Within PBE, alpha-gallium is found to have an a-axis lattice constant of 4.573 Å, a cell length b of 7.746 Å, a unit-cell edge length c of 4.585 Å, a D_calc of 5.703 g/cc, an average nearest-neighbor distance of 2.535 Å and a shortest Ga–X distance (X in the first shell) of 2.535 Å. Experiment gives Ga (Cmce) a = 4.523, b = 7.661, c = 4.524 Å (diffraction, on the paper's own axes) and a density of 5.91 g/cm³ (alpha (A11)).
Ti₂TaHfSi₄ (space group Pmmm, orthorhombic) (P = 6 GPa) was studied in PBEsol, where its a-axis lattice constant equals 3.580 Å, its cell length b equals 4.333 Å, its unit-cell edge length c equals 7.543 Å, its D_calc equals 8.056 g/cc, its average nearest-neighbor distance equals 2.587 Å and its shortest Ta–X distance (X in the first shell) equals 2.601 Å.
Within PBEsol, ordered Hf₀.₅Ti₀.₅O₂ (space group P2₁, monoclinic) is found to have an a-axis lattice constant of 4.837 Å, a cell length b of 4.935 Å, a unit-cell edge length c of 5.085 Å, a D_calc of 7.944 g/cc, an average nearest-neighbor distance of 1.959 Å and a lattice angle β of the conventional cell of 90.08 °. Experiment gives Hf0.5Ti0.5O2 (Pbcn) a density of 7.21 g/cm³.
Fe3SO6 (space group R3) was studied in r²SCAN, where its a-axis lattice constant equals 5.244 Å, its unit-cell edge length c equals 15.04 Å, its D_calc equals 4.110 g/cc, its average nearest-neighbor distance equals 1.754 Å, its shortest Fe–X distance (X in the first shell) equals 1.813 Å and its longest Fe bond length in the first coordination shell equals 2.135 Å.
In₉MgLa₂ (space group P3̄m1, trigonal) ((0001) plane strained biaxially by -3%) was studied in r²SCAN, where its a-axis lattice constant equals 6.438 Å, its unit-cell edge length c equals 8.434 Å, its D_calc equals 7.324 g/cc, its average nearest-neighbor distance equals 3.197 Å, its shortest La–X distance (X in the first shell) equals 3.226 Å and its longest La bond length in the first coordination shell equals 3.444 Å.
Within rev-vdW-DF2, Sn₂NF (space group Pmn2₁, orthorhombic) is found to have an a-axis lattice constant of 3.479 Å, a cell length b of 9.280 Å, a unit-cell edge length c of 4.674 Å, a D_calc of 5.951 g/cc, an average nearest-neighbor distance of 2.250 Å and a shortest F–X distance (X in the first shell) of 2.309 Å.
Within PBE, NaBaZrBiO6 (space group F-43m) is found to have an a-axis lattice constant of 8.412 Å, a D_calc of 6.209 g/cc and an average nearest-neighbor distance of 2.270 Å.
SnCuAg₂ (space group Pmn2₁, orthorhombic) ((001) plane strained biaxially by -1%) was studied in r²SCAN, where its a-axis lattice constant equals 4.596 Å, its cell length b equals 4.958 Å, its unit-cell edge length c equals 6.030 Å, its D_calc equals 9.620 g/cc, its average nearest-neighbor distance equals 2.814 Å and its shortest Ag–X distance (X in the first shell) equals 2.807 Å.
SnTi₂WS₈ (space group C2/m, monoclinic) was studied in PBE, where its a-axis lattice constant equals 11.74 Å, its cell length b equals 6.926 Å, its unit-cell edge length c equals 7.458 Å, its D_calc equals 4.231 g/cc, its average nearest-neighbor distance equals 2.437 Å and its lattice angle β of the conventional cell equals 122.1 °.
Within PBE+D3(BJ), MgGeO2I2 (space group Pmm2) is found to have an a-axis lattice constant of 3.512 Å, a cell length b of 3.839 Å, a unit-cell edge length c of 9.231 Å, a D_calc of 5.108 g/cc and an average nearest-neighbor distance of 2.270 Å.
ordered Cd₀.₂Zn₀.₈S (space group R3m, rhombohedral) was studied in PBEsol, where its a-axis lattice constant equals 3.844 Å, its unit-cell edge length c equals 47.61 Å, its D_calc equals 4.369 g/cc and its average nearest-neighbor distance equals 2.337 Å.
α-tin monoxide (space group P4/nmm, tetragonal) was studied in rev-vdW-DF2, where its a-axis lattice constant equals 3.846 Å, its unit-cell edge length c equals 4.845 Å, its D_calc equals 6.244 g/cc, its average nearest-neighbor distance equals 2.246 Å, its shortest Sn–X distance (X in the first shell) equals 2.246 Å and its longest Sn bond length in the first coordination shell equals 2.246 Å. In the lab, it shows a = 3.802, c = 4.836 Å (tetragonal) and a density of 6.25 g/cm³ (tetragonal, PbO (red) type).
Within PBE, HgPb₃Se₄ (space group R3̄m, rhombohedral) is found to have an a-axis lattice constant of 4.339 Å, a unit-cell edge length c of 42.03 Å, a D_calc of 8.273 g/cc and an average nearest-neighbor distance of 3.040 Å.
Ag₂NaPS₄ (space group I4̄2m, tetragonal) was studied in LDA, where its a-axis lattice constant equals 5.970 Å, its unit-cell edge length c equals 9.390 Å, its D_calc equals 3.948 g/cc and its average nearest-neighbor distance equals 2.244 Å.
NaCr2Pd3 (space group Imma) was studied in PBE, where its a-axis lattice constant equals 8.439 Å, its cell length b equals 9.430 Å and its unit-cell edge length c equals 5.484 Å.
AuPtBa₂As₂ (space group P6̄m2, hexagonal) ((112̄0) plane strained biaxially by -0.75%) was studied in PBE, where its a-axis lattice constant equals 4.441 Å, its unit-cell edge length c equals 9.444 Å, its D_calc equals 8.351 g/cc, its average nearest-neighbor distance equals 2.848 Å, its shortest Pt–X distance (X in the first shell) equals 2.563 Å and its longest Pt bond length in the first coordination shell equals 2.577 Å.
Sn₃PbO₈ (space group Cmmm, orthorhombic) was studied in PBE, where its a-axis lattice constant equals 6.899 Å, its cell length b equals 6.924 Å, its unit-cell edge length c equals 6.580 Å, its D_calc equals 7.305 g/cc and its average nearest-neighbor distance equals 2.098 Å.
ordered PbS₀.₅Se₀.₂₅Te₀.₂₅ (space group Cmmm, orthorhombic) (uniaxial strain ∥ [010]: -1%) was studied in PBEsol, where its a-axis lattice constant equals 8.631 Å, its cell length b equals 12.09 Å, its unit-cell edge length c equals 4.316 Å, its D_calc equals 8.110 g/cc, its average nearest-neighbor distance equals 2.998 Å and its shortest Se–X distance (X in the first shell) equals 2.959 Å.
Within PBEsol, lead bromide (PbBr₂) (space group P4₂/mnm, tetragonal) is found to have an a-axis lattice constant of 7.050 Å, a unit-cell edge length c of 4.515 Å, a D_calc of 5.431 g/cc, an average nearest-neighbor distance of 2.999 Å, a shortest Br–X distance (X in the first shell) of 2.999 Å and a longest Br bond length in the first coordination shell of 3.007 Å. Experimentally, PbBr2 (Pnma) has a density of 6.7 g/cm³.
Within PBEsol, Ga₂AlIn₃P₆ (space group P31m, trigonal) ((0001) plane strained biaxially by -1%) is found to have an a-axis lattice constant of 6.843 Å, a unit-cell edge length c of 6.624 Å, a D_calc of 4.306 g/cc, an average nearest-neighbor distance of 2.398 Å, a shortest Ga–X distance (X in the first shell) of 2.355 Å and a longest Ga bond length in the first coordination shell of 2.397 Å.
Within PBEsol, zincblende hafnium carbide (uniaxial strain ∥ [111]: -1.2%) is found to have an a-axis lattice constant of 4.989 Å, a D_calc of 10.19 g/cc, an average nearest-neighbor distance of 2.155 Å, a shortest Hf–X distance (X in the first shell) of 2.155 Å, a longest Hf bond length in the first coordination shell of 2.163 Å and a mean strain normal to the load axis of 0.432 %. In experiments on unstrained HfC (Fm-3m), the density is 12.7 g/cm³ (ceramic, 298 K).
Within PBE, Fe₇Mo₄Ta₂ (space group R3̄m, rhombohedral) is found to have an a-axis lattice constant of 4.791 Å and a unit-cell edge length c of 26.07 Å.
kalsilite (KAlSiO4) (space group P63) (+2% biaxial strain in the (0001) plane) was studied in PBEsol, where its a-axis lattice constant equals 5.261 Å, its unit-cell edge length c equals 8.757 Å, its D_calc equals 2.502 g/cc, its average nearest-neighbor distance equals 1.841 Å, its shortest O–X distance (X in the first shell) equals 1.625 Å and its longest O bond length in the first coordination shell equals 1.757 Å. As measured, unstrained KAlSiO4 (kalsilite, P63) has a density of 2.6 g/cm³. As measured, unstrained KAlSiO4 (kalsilite, hexagonal, P63) has a = 5.16, c = 8.703 Å.
ordered Ga₁.₅Al₀.₅O₃ (space group R3, rhombohedral) was studied in PBEsol, where its a-axis lattice constant equals 4.948 Å, its unit-cell edge length c equals 13.34 Å, its D_calc equals 5.849 g/cc, its average nearest-neighbor distance equals 1.908 Å, its shortest O–X distance (X in the first shell) equals 1.882 Å and its longest O bond length in the first coordination shell equals 2.100 Å.
Within PBEsol, FeTiLa₂S₆ (space group Fm3̄m, cubic) is found to have an a-axis lattice constant of 9.084 Å, a D_calc of 5.085 g/cc and an average nearest-neighbor distance of 2.419 Å.
ordered NbAs₀.₁₂₅P₀.₈₇₅ (space group C2, monoclinic) ((001) plane strained biaxially by +0.75%) was studied in PBE, where its a-axis lattice constant equals 4.790 Å, its cell length b equals 11.54 Å, its unit-cell edge length c equals 9.476 Å, its D_calc equals 6.561 g/cc, its average nearest-neighbor distance equals 2.540 Å and its shortest Nb–X distance (X in the first shell) equals 2.523 Å.
Within PBE, SmCa (space group R3̄m, rhombohedral) is found to have an a-axis lattice constant of 3.825 Å, a unit-cell edge length c of 19.21 Å, a D_calc of 3.897 g/cc and an average nearest-neighbor distance of 3.825 Å.
NiPdFe (space group Imm2, orthorhombic) (uniaxial strain ∥ [010]: -2%) was studied in PBEsol, where its a-axis lattice constant equals 2.649 Å, its cell length b equals 3.431 Å, its unit-cell edge length c equals 8.064 Å, its D_calc equals 10.01 g/cc, its average nearest-neighbor distance equals 2.512 Å and its shortest Fe–X distance (X in the first shell) equals 2.472 Å.
Within PBE, a sheet of MoTe2 is found to have an a-axis lattice constant of 3.454 Å, a cell length b of 6.360 Å, an average nearest-neighbor distance of 2.741 Å and a thickness excluding van der Waals radii of 4.128 Å.
Within PBE, ordered Hf₀.₅Ti₀.₅GeSi (space group F222, orthorhombic) ((001) plane strained biaxially by -2.4%) is found to have an a-axis lattice constant of 4.923 Å, a cell length b of 8.420 Å, a unit-cell edge length c of 8.996 Å, a D_calc of 7.620 g/cc, an average nearest-neighbor distance of 2.647 Å and a shortest Hf–X distance (X in the first shell) of 2.672 Å.
InGa2AlP4 (space group P-4m2) was studied in PBEsol, where its a-axis lattice constant equals 3.923 Å, its unit-cell edge length c equals 11.14 Å, its D_calc equals 3.924 g/cc, its average nearest-neighbor distance equals 2.387 Å, its shortest Ga–X distance (X in the first shell) equals 2.365 Å and its longest Ga bond length in the first coordination shell equals 2.376 Å.
Within r²SCAN, InAu (space group P3̄m1, trigonal) is found to have an a-axis lattice constant of 3.746 Å, a unit-cell edge length c of 7.757 Å, a D_calc of 10.99 g/cc and an average nearest-neighbor distance of 2.779 Å.